r2SCAN meta-GGA gives antiperovskite SnLa3N a formation energy per atom of -1.15 eV per atom.
DFT (PBEsol) predicts that lithium hexafluorotantalate (Fm-3m) has a mean atomic volume of 15.2 Å³/atom.
r2SCAN meta-GGA predicts that cubic lithium zinc antimonide has a calculated band gap E_g of 1.23 eV.
r2SCAN meta-GGA gives half-Heusler MgLiSb (F-43m) a mass per unit volume of 3.48 g/cc, a ΔE vs. competing phases of -85 meV atom⁻¹ and a crystal binding energy relative to isolated atoms of 2.65 eV per atom.
r2SCAN meta-GGA gives double perovskite strontium aluminum niobate a highest Γ-point phonon frequency without LO–TO splitting of 849 1/cm, a frequency of the most intense Raman mode in the 120–400 cm⁻¹ range of 142 1/cm, a Raman efficiency of the most intense line between 120 and 400 cm⁻¹ of 66.6 10⁻⁹ per cm and steradian, a Raman efficiency summed over all non-longitudinal modes between 120 and 400 cm⁻¹ of 66.6 10⁻⁹ per cm and steradian and an area of the dominant Raman band in the 120–400 cm⁻¹ window normalised to the whole-spectrum area of 12 %.
r²SCAN+rVV10 gives ZnKSb (P63/mmc) a formation energy per atom of -0.50 eV per atom.
PBEsol with the coupling to phonons predicts that A15 Mo3Al (Pm-3n) has a linear specific heat coefficient of 4.82 mJ/(mol K²).
r2SCAN meta-GGA predicts that InPt5Si (P4/mmm) has a formation energy per atom of -0.60 eV per atom.
r2SCAN meta-GGA gives actinium dihydride (Fm-3m) a mass per unit volume of 7.34 g/cc, a ΔE vs. competing phases of -12 meV atom⁻¹, a crystal binding energy relative to isolated atoms of 3.42 eV per atom and an electronic DOS g(E_F) of 0.29 per eV per atom. Experimentally, AcH2 (Fm-3m) has a density of 8.35 g/cm³ (298 K).
r2SCAN meta-GGA gives Pt9Sc5Si7 (P-6) a √⟨v_F²⟩ of 2.66 10⁵ m/s.
r2SCAN meta-GGA predicts that fcc niobium dihydride has a compression modulus of 187 GPa.
HSE06 hybrid DFT gives half-Heusler NiYSb a calculated minimum direct energy gap of 1.53 eV.
an independent-particle absorption spectrum (r²SCAN, shifted to HSE06's gap) gives ZnAgYP2 (P3m1) (gap: HSE06, wavelength: 589, thickness: 500) a calculated energy of the absorption threshold above the fundamental gap of 0.42 eV, a spread in the absorption edge across light polarizations of 0.02 eV, an abs. coeff. (589 nm) of 16.97 per μm, a photovoltaic efficiency limit for an absorber thickness of 500 nm of 21.4 %, a n at 589 nm of 4.96 and a Δn at 589 nm of 0.272.
r2SCAN meta-GGA gives dipotassium magnesium dicarbonate (R-3m) a B of 64 GPa, a shear modulus G of 28 GPa and an E of 73 GPa. Measurements on it find a bulk modulus of 57 GPa (single crystal, synchrotron single-crystal XRD in a diamond-anvil cell).
r2SCAN meta-GGA gives LiKTe (P4/nmm) a formation energy per atom of -1.27 eV per atom.
r2SCAN meta-GGA predicts that the (1 0 1) facet of Pt2SmSi2 (P4/nmm) has a workfunction of 3.26 eV.